With Stillinger-Weber (force field), we obtain for trigonal Zn$_{3}$Hg$_{3}$Se$_{4}$Te$_{2}$ (space group #156) an atomic volume of 27 Å³ per atom.
With vdW-DF2, we obtain for yavapaiite-type SrGeP$_{2}$O$_{8}$ (space group #12) an atomic volume of 13 Å³ per atom. As measured, SrGeP2O8 (C2/c) has a volume of 12.17 Å³/atom (293 K, diffraction).
Calculations on orthorhombic Co$_{3}$Mo$_{2}$Si$_{4}$ (space group #44) (ε$_{biax}$ = +1.2% in the (001) plane) with PBEsol yield an atomic volume of 14 Å³ per atom.
Calculations on CsPbF3 (space group R3c) with PBEsol yield an atomic volume of 22 Å³ per atom. Measurements on it find a volume of 21.84 Å³/atom (diffraction).
With PET-OMAD-S (machine-learned potential), we obtain for orthorhombic SnCd$_{4}$Se$_{2}$Te$_{3}$ (space group #44) an atomic volume of 26 Å³ per atom.
With PET-OMat-S (machine-learned potential), we obtain for HfCrIr2 (space group P2/m) an atomic volume of 15 Å³ per atom.
With PBEsol, we obtain for AgTlVF6 (space group F-43m) (-1.5% biaxial strain in the (111) plane) an atomic volume of 17 Å³ per atom.
Calculations on tetragonal RhFe$_{4}$Ti$_{5}$ (space group #123) with r2SCAN (remark: doubtful) yield an atomic volume of 14 Å³ per atom.
Calculations on BaAg2GeS4 (space group I222) with PBEsol yield an atomic volume of 23 Å³ per atom. In the lab, BaAg2GeS4 (I-42m) shows a volume of 23.36 Å³/atom (diffraction).
Calculations on Li5NI2 (space group Immm) with PBEsol+D3(BJ) yield an atomic volume of 19 Å³ per atom.
Calculations on tetragonal Na$_{2}$H$_{4}$InO$_{4}$Br (space group #129) with PBEsol yield an atomic volume of 14 Å³ per atom.
Calculations on monoclinic HgMg$_{2}$Se$_{2}$Te (space group #8) with PBEsol yield an atomic volume of 29 Å³ per atom.
Calculations on tetragonal Zn$_{4}$FeHf$_{5}$ (space group #123) with r2SCAN yield an atomic volume of 17 Å³ per atom.
With rev-vdW-DF2, we obtain for trigonal Mo$_{3}$HfSe$_{2}$Te$_{6}$ (space group #156) (under uniaxial strain of +2.4% in the [0001] direction) an atomic volume of 26 Å³ per atom.
Calculations on orthorhombic sulfur (space group #20) with BEEF-vdW yield an atomic volume of 31 Å³ per atom. Experiment gives S (Fddd) a volume of 25.76 Å³/atom (298 K, diffraction).
Calculations on orthorhombic C$_{2}$Si$_{3}$ (space group #74) (at 4.5 GPa) with PET-MAD-S 1.6 (machine-learned potential) yield an atomic volume of 12 Å³ per atom.
Calculations on hexagonal Zr$_{4}$ZnC$_{2}$Bi (space group #187) with LAK yield an atomic volume of 19 Å³ per atom.
With r2SCAN, we obtain for orthorhombic Cr$_{2}$MoTiN$_{4}$ (space group #25) (at 4.5 GPa) an atomic volume of 9 Å³ per atom.
Calculations on In3AlAs2Sb2 (space group P-4m2) with HSE06 yield an atomic volume of 30 Å³ per atom.
With r2SCAN, we obtain for corundum-type In2O3 (space group R-3c) an atomic volume of 13 Å³ per atom. Measurements on it find a volume of 12.61 Å³/atom (diffraction).
With r2SCAN+rVV10, we obtain for C8H18P2O4 (space group C2/m) (remark: doubtful: the cell isn't fully relaxed) an atomic volume of 10 Å³ per atom.
With LDA, we obtain for tetragonal Zn$_{3}$Sn$_{2}$CuO$_{6}$ (space group #99) an atomic volume of 13 Å³ per atom.
Calculations on LaIrH6 (space group R-3m) with PBEsol yield an atomic volume of 9 Å³ per atom.
Calculations on cubic BaSiCl$_{6}$ (space group #225) with PBEsol yield an atomic volume of 35 Å³ per atom.